According to r2SCAN, MnLi<sub>3</sub>N<sub>2</sub> in Ibam, orthorhombic has a volume of 9.8 Å³ per atom.
According to r2SCAN+D4, Sb<sub>3</sub>AsS<sub>6</sub> in Pmc2<sub>1</sub>, orthorhombic has a volume of 24.2 Å³ per atom.
According to r2SCAN, Hg<sub>3</sub>SO<sub>4</sub> in P1, triclinic (spin-restricted) has a volume of 19.2 Å³ per atom.
At the r2SCANh level, PdCuF<sub>4</sub> in P2<sub>1</sub>, monoclinic shows a volume of 12.5 Å³ per atom.
As measured, CuF2 (P21/c) has a volume of 11.45 Å³/atom (diffraction). According to r2SCAN+D4, CuF<sub>2</sub> (copper(II) fluoride) in Pbcn, orthorhombic has a volume of 11.2 Å³ per atom.
Measurements on ZnRh2O4 (Fd-3m) find a volume of 11.12 Å³/atom (diffraction). According to r2SCAN, ZnRh2O4 in Fd-3m has a volume of 11.0 Å³ per atom.
At the PBEsol level, SnTlS<sub>2</sub> in P-3m1, trigonal shows a volume of 23.9 Å³ per atom.
At the r2SCAN level, WON in P2<sub>1</sub>/c, monoclinic shows a volume of 10.1 Å³ per atom.
At the r2SCAN level, La2AgIn in Fm-3m shows a volume of 29.8 Å³ per atom.
At the r2SCAN level, LiZrCu2P2 in P-3m1 (no spin) shows a volume of 15.2 Å³ per atom.
According to PBE, Ti<sub>8</sub>MgH<sub>7</sub> in P-3m1, trigonal has a volume of 10.5 Å³ per atom.
According to r2SCAN, ReW<sub>3</sub>B<sub>2</sub> in Fmm2, orthorhombic has a volume of 12.1 Å³ per atom.
When GaS (P63/mmc) is measured, the volume is 21.57 Å³/atom (diffraction). According to r2SCAN+rVV10, β-gallium(II) sulfide has a volume of 21.6 Å³ per atom.
According to r2SCAN+rVV10, Ca<sub>2</sub>Ge<sub>2</sub>ICl<sub>5</sub> in P-3m1, trigonal has a volume of 29.0 Å³ per atom.
At the PBE level, SmCo2Ge2 in I4/mmm, tetragonal shows a volume of 16.3 Å³ per atom.
According to HSE06, Rb3LaCl6 in R-3c has a volume of 38.7 Å³ per atom.
According to r2SCAN, Al<sub>5</sub>Ti<sub>2</sub>Si in P-4m2, tetragonal has a volume of 15.1 Å³ per atom.
According to r2SCAN, Ga<sub>2</sub>CaN<sub>2</sub> in P6<sub>3</sub>/mmc, hexagonal has a volume of 13.2 Å³ per atom.
According to r2SCAN, AuCuPdSc in P4/nmm, tetragonal has a volume of 16.0 Å³ per atom.
According to r2SCAN, In<sub>12</sub>Ni<sub>2</sub>Mg<sub>3</sub> in I4/mmm, tetragonal has a volume of 22.6 Å³ per atom.
According to r2SCAN, CuGaSi2As4 in I-42m has a volume of 21.1 Å³ per atom.
According to r2SCAN+rVV10, PtPoO<sub>4</sub> in P2<sub>1</sub>/c, monoclinic has a volume of 11.8 Å³ per atom.
At the r2SCAN+rVV10 level, Cs<sub>2</sub>P<sub>4</sub>S<sub>11</sub> in P1, triclinic shows a volume of 25.9 Å³ per atom.
According to r2SCAN+rVV10, MgCa<sub>3</sub>Li in R-3m, rhombohedral has a volume of 34.0 Å³ per atom.
According to r2SCAN+rVV10, AgTeI in P4122 has a volume of 33.6 Å³ per atom.
According to r2SCAN+D3, ordered Hg<sub>2</sub>Br<sub>0.5</sub>Cl<sub>0.5</sub> in R3m, rhombohedral has a volume of 27.2 Å³ per atom.
According to r2SCAN+rVV10, VCsS<sub>2</sub> in Immm, orthorhombic (spin-restricted) has a volume of 29.0 Å³ per atom.
At the r2SCAN+rVV10 level, NbUO<sub>4</sub>Cl<sub>2</sub> in P-1, triclinic shows a volume of 19.2 Å³ per atom.
At the PBE level, Ca<sub>7</sub>Ge in Cmcm, orthorhombic shows a volume of 37.9 Å³ per atom.
According to r2SCAN, Rb2PbThF8 in Pm has a volume of 18.2 Å³ per atom.
According to r2SCAN, Pt<sub>2</sub>AgO<sub>5</sub> in C2/c, monoclinic has a volume of 12.1 Å³ per atom.
According to HSEsol, BiSr<sub>3</sub>O<sub>3</sub>Br<sub>3</sub> in Pmm2, orthorhombic has a volume of 24.0 Å³ per atom.